{"compound": "rutile cell of 16 TiO2 formula units with 2 Ti replaced with B and 1 O atom removed", "system": "lowest-energy configuration found, relaxed to zero stress, space group P1, parent rutile axes with a ≤ b", "method": "DFT-PBEsol", "remark": "not checked against measurements", "lattice constant a [Å]": 4.592, "lattice constant b [Å]": 4.610, "lattice constant c [Å]": 2.918, "volume per formula unit [Å³]": 30.89, "largest deviation of a cell angle from 90° [degrees]": 0.1}
{"compound": "vacancy-compensated Be-doped zinc-blende GaN (12.5% of cation sites substituted, 4.17% of N sites vacant)", "system": "fully relaxed Ga42Be6N46 supercell, one special quasi-random structure", "method": "DFT-PBEsol", "remark": "not checked against measurements", "lattice constant a [Å]": 4.457}
{"compound": "(Ca, Hf)-codoped w-AlN with Ca on 8.33% and Hf on 8.33% of cation sites", "system": "(0001) film, biaxial strain ε = +1%, one quasi-random cation arrangement in an Al40Ca4Hf4N48 cell", "method": "DFT (LDA)", "remark": "not checked against measurements", "lattice constant a [Å]": 3.217, "lattice constant c [Å]": 4.954}
{"compound": "rutile cell of 16 TiO2 formula units with 2 Ti replaced with Gd and 1 O atom removed", "system": "lowest-energy configuration found, relaxed to zero stress, space group P1, parent rutile axes with a ≤ b", "method": "DFT-PBEsol", "remark": "not checked against measurements; the rutile cell is partly reconstructed; the rutile cell can't hold a distortion that may lower it", "lattice constant a [Å]": 4.646, "lattice constant b [Å]": 4.669, "lattice constant c [Å]": 3.046, "volume per formula unit [Å³]": 32.99, "largest deviation of a cell angle from 90° [degrees]": 3.3}
{"compound": "Li/In co-doped zinc-blende ZnO (4.17% Li and 4.17% In, as fractions of cation sites)", "system": "fully relaxed Zn44Li2In2O48 supercell, one special quasi-random structure", "method": "r²SCAN+rVV10", "remark": "not checked against measurements", "lattice constant a [Å]": 4.552}
{"compound": "rock salt AlN with Sc on 25% of the cation sites", "system": "stress-free, one quasi-random Al36Sc12N48 cell", "method": "DFT (LDA)", "lattice constant a [Å]": 4.136}
{"compound": "perovskite-structured BaZrO3", "system": "biaxially strained (110) film, ε = 0%, space group C2/m, pseudo-cubic frame with a ≤ b", "method": "DFT (LDA)", "remark": "not checked against measurements; its symmetry isn't settled", "lattice constant a [Å]": 4.135, "lattice constant b [Å]": 4.161, "lattice constant c [Å]": 4.146, "volume per formula unit [Å³]": 71.33, "mean bond angle at the anions that join octahedra [degrees]": 171.7, "largest deviation of a cell angle from 90° [degrees]": 0.1}
{"compound": "layered hexagonal (held flat) GaN with In on 16.7% of the cation sites", "system": "stress-free, one quasi-random Ga40In8N48 cell", "method": "DFT-PBEsol", "remark": "not checked against measurements", "lattice constant a [Å]": 3.372, "lattice constant c [Å]": 4.797}
{"compound": "r-TiO2 (rutile phase)", "system": "(101) film strained 25% of the way to the lattice of WO2, space group P21/c, the ideal rutile cell's axes", "method": "DFT (LDA)", "remark": "not checked against measurements; its symmetry isn't settled", "lattice constant a [Å]": 4.558, "lattice constant b [Å]": 4.629, "lattice constant c [Å]": 2.910, "volume per formula unit [Å³]": 30.69, "largest deviation of a cell angle from 90° [degrees]": 1.0}
{"compound": "wurtzite Al0.83Sc0.17N alloyed with Gd at 12.5% of the cation sites", "system": "fully relaxed Al34Sc8Gd6N48 supercell, one special quasi-random structure", "method": "DFT-HSE06", "remark": "not checked against measurements", "lattice constant a [Å]": 3.285, "lattice constant c [Å]": 5.069}
{"compound": "Hf0.5Zr0.5O2 (polar orthorhombic Pca2₁) doped with Sc on 6.25% of the cation sublattice and charge-balanced by vacancies on 1.56% of O sites", "system": "(001) film, biaxial strain ε = 0%, one quasi-random cation arrangement in a Hf15Zr15Sc2O63 cell", "method": "DFT-PBEsol", "remark": "not checked against measurements", "lattice constant a [Å]": 5.233, "lattice constant b [Å]": 5.034, "lattice constant c [Å]": 5.066}
{"compound": "zinc blende Al0.83Sc0.17N with compensating cation and N vacancies on 2.08% and 2.08% of their respective sites", "system": "fully relaxed Al39Sc8N47 supercell, one special quasi-random structure", "method": "DFT-PBEsol", "lattice constant a [Å]": 4.458}
{"compound": "wurtzite-type Al0.75Sc0.25N containing Si at 6.25% of cation sites and charge-balancing cation vacancies at 2.08% of cation sites", "system": "(0001) film, biaxial strain ε = +1%, one quasi-random cation arrangement in an Al32Sc12Si3N48 cell", "method": "DFT-r2SCAN", "remark": "not checked against measurements", "lattice constant a [Å]": 3.248, "lattice constant c [Å]": 4.956}
{"compound": "Ruddlesden-Popper Ca2TiO4", "system": "(001) film at 0% biaxial strain, space group Pbca, the ideal Ruddlesden-Popper cell's axes a ≤ b", "method": "DFT (LDA)", "remark": "not checked against measurements", "lattice constant a [Å]": 3.773, "lattice constant b [Å]": 3.773, "lattice constant c [Å]": 11.668, "volume per formula unit [Å³]": 83.04, "mean bond angle at the anions that join octahedra [degrees]": 156.4}
{"compound": "Hf6PtAl2 intermetallic", "space_group": "P-62m", "experimental value": "a = 7.905, c = 3.344 Å (polycrystal, X-ray powder diffraction)", "method": "DFT-r2SCAN", "lattice constant a [Å]": 7.919, "lattice constant c [Å]": 3.340}
{"compound": "wurtzite BeO with Mg on 16.7% of the cation sites", "system": "stress-free, one quasi-random Be40Mg8O48 cell", "method": "DFT-r2SCAN", "remark": "not checked against measurements", "lattice constant a [Å]": 2.796, "lattice constant c [Å]": 4.470}